DFT results

crystal	symmetry	case	theory	remark	result	experimental value
Cr2B	I4/mcm	+1% biaxial strain in the (001) plane	LDA	-	mean density of states in a window of roughly ±0.2 eV centred on EF 0.944 states/eV per atom	-
PoSe₃	Im3̄m, #229	under biaxial strain of +2.25% in the (001) plane, other dimensions fixed	r²SCAN+SOC	-	mean density of states in a window of roughly ±0.2 eV centred on EF 0.544 states/eV per atom; mean Fermi velocity ⟨vF⟩ 10.82 10⁵ m/s	-
high-pressure clinoenstatite (magnesium metasilicate)	-	-	TASK	-	electron effective mass m* 0.46 m₀	-
Pb₄STe₃	R3̄m, #166	biaxial ε∥ = +3%, (0001) plane	SCAN	-	calculated minimum direct band gap 0.621 eV	-
Sr₂Ag₂ZrSe₄S	Cm, #8	-	GW (G₀W₀@r²SCAN)	-	calculated minimum direct band gap 1.372 eV	-
TiTa4Fe5	P4/mmm	-	PBEsol	-	a 3.005 angstrom; cell length c 15.07 angstrom; density 12.82 g/cm³; average nearest-neighbor distance 2.600 angstrom; shortest Fe nearest-neighbour distance 2.573 angstrom; longest Fe bond length in the first coordination shell 3.020 angstrom	-
V₆CrGe	Pm3̄, #200	uniaxially strained by +1.2% along [001]	MACE-MPA-0 (machine-learned potential)	-	cell volume per atom 13.0 Å^3/atom	-
CdGa4O7	C2/c	-	PBEsol	-	ΔEf -1.81 eV per atom	-
Pt₃Si₄	C2/m, #12	-	HSE06	-	mean density of states in a window of roughly ±0.2 eV centred on EF 0.256 states/eV per atom	-
Hg₂Mg₃S₄Se	I4̄m2, #119	-	PBEsol	without LO-TO splitting	highest-frequency Γ mode without LO–TO splitting 362 cm^-1	-
BeCd₆Se₅Te₂	R3m, #160	-	HSE06	-	calculated bandgap 0.85 eV	-
Ta₆W₅Ru	Immm, #71	-	PBEsol	-	cell volume per atom 16.3 Å^3/atom	-
CoPdNi2Si4	Pm	-3% biaxial strain in the (001) plane	PET-MAD-S 1.6 (machine-learned potential)	-	cell volume per atom 12.1 Å^3/atom	-
MoTe2	P-6m2	at 2 GPa	rev-vdW-DF2	-	photon energy at which the absorption coefficient reaches 10 μm⁻¹ 1.298 eV; optical reflectivity at a wavelength of 589 nm 43.95 %; extinction coefficient at 589 nm 1.638; n(193 nm) 1.491; extinction coefficient at 193 nm 1.942	MoTe2 (2H, P63/mmc) at ambient pressure: refractive index = 4.84 (at 1550 nm, in the basal plane, spectroscopic ellipsometry)
antiperovskite tetracobalt nitride	-	-	PBEsol	doubtful: two programs disagree under PBEsol	optical reflectivity at a wavelength of 589 nm 54.79 %; extinction coefficient at 589 nm 3.141	-
BaMg6Cu2Au2	Amm2	-	r²SCAN+rVV10	-	mean density of states in a window of roughly ±0.4 eV centred on EF 0.505 states/eV per atom	-
Li	Im-3m	-	GW (G₀W₀@PBE)	-	mean density of states in a window of roughly ±0.2 eV centred on EF 0.497 states/eV per atom; mean Fermi velocity ⟨vF⟩ 8.091 10⁵ m/s	-
fcc gold	-	uniaxially strained by -1.2% along [110]	HSEsol	-	calculated bandgap 0.00 eV	unstrained Au (Fm-3m): band gap = 0 eV (a metal, no gap)
Ti₂W₂N₃	I4/mmm, #139	-	PET-OMat-S (machine-learned potential)	without LO-TO splitting	highest-frequency Γ mode without LO–TO splitting 714 cm^-1	-
AuTlI₄	C2/m, #12	pressure: 0.5 GPa	HSE06	-	calculated bandgap 1.12 eV	-
Sr4MgZnSb4	Cm	+1.5% biaxial strain in the (001) plane	evGW0@r²SCAN	-	calculated bandgap 1.29 eV	-
silicon dioxide	P2₁/c, #14	biaxial ε∥ = -2%, (001) plane	PBEsol0	-	calculated bandgap 8.29 eV	unstrained SiO2 (quartz, P3121): band gap = 9.0 eV (approximate)
SrCaTiO₄	Cmcm, #63	at the lattice parameters of SrCaGeO₄	rigid-ion Morse (force field)	-	B0 170 GPa	-
Ga₄B₃As₇	R3m, #160	biaxial ε∥ = +1%, (0001) plane	PBEsol	-	cell volume per atom 19.0 Å^3/atom	-